| Formula | Space group | Case | Theory | Result | lab value |
|---|---|---|---|---|---|
| rhombohedral Mn₅O₈ | R3̄m | - | GGA-PBEsol | density of states N(E) averaged over approximately EF ± 0.4 eV 0.437 states/eV per atom; DOS spin polarization near EF -54.04 %; maximum local spin moment 3.439 μ_B | Mn5O8 (C2/m): ordered moment = 2.4 μB (for Mn, 9 K, neutron powder diffraction) |
| monoclinic WTi₂SnS₈ | C2/m | neutral W self-interstitial (Wᵢ), simulation box of 36 atoms | rev-vdW-DF2 | density of states N(E) averaged over approximately EF ± 0.4 eV 0.344 states/eV per atom | - |